DFT results

When Mn5HfAs4 (space group Cm, No. 8) is calculated with PBEsol, the V/N is 14 Å3/atom.
We ran PBEsol on Bi4Ag4Se7S (space group R3m, No. 160) and found that its V/N is 23 Å3/atom.
We ran r2SCAN on Pb2TaSiGe4 (space group P-42m, No. 111) and found that its V/N is 27 Å3/atom.
When ZrHfCN (space group R3m, No. 160) is calculated with MACE-MPA-0 (machine-learned potential), the V/N is 12 Å3/atom.
When Hg2Zn7S3Te6 (space group Cm, No. 8) is calculated with PET-OMat-S (machine-learned potential), the V/N is 28 Å3/atom.
In the lab, Pd (Fm-3m) shows a volume of 14.71 Å³/atom (diffraction). When hcp Pd (space group P6_3/mmc, No. 194) is calculated with revPBE, the V/N is 16 Å3/atom.
As measured, KSbO3 (R-3) has a volume of 15.11 Å³/atom (diffraction). When KSbO3 (space group R-3) is calculated with PBEsol+D3, the V/N is 16 Å3/atom.
We ran PET-OMat-S (machine-learned potential) on AuAg (space group P6_3/mmc, No. 194) and found that its V/N is 18 Å3/atom.
We ran SevenNet-l3i5 (machine-learned potential) on Ni2PSbS2 (space group P2_1, No. 4) and found that its V/N is 16 Å3/atom.
We ran SevenNet-l3i5 (machine-learned potential) on Ga5N2PSb2 (space group Cm, No. 8) and found that its V/N is 19 Å3/atom.
When Pt3Ba2O8 (space group R-3m, No. 166) is calculated with SevenNet-0 (machine-learned potential), the V/N is 16 Å3/atom.
When Sb2POCl (space group P4/nmm, No. 129) is calculated with PBEsol, the V/N is 20 Å3/atom.
We ran PBE on GaAlIn2O6 (space group R3, No. 146) and found that its V/N is 11 Å3/atom.
We ran PET-OMat-S (machine-learned potential) on Zn2SrN2 (space group P2/m, No. 10) and found that its V/N is 15 Å3/atom.
When MoW2SiGe5 (space group C2, No. 5) is calculated with PBE, the V/N is 15 Å3/atom.
We ran PBEsol on VW (space group Cmmm) and found that its V/N is 14 Å3/atom.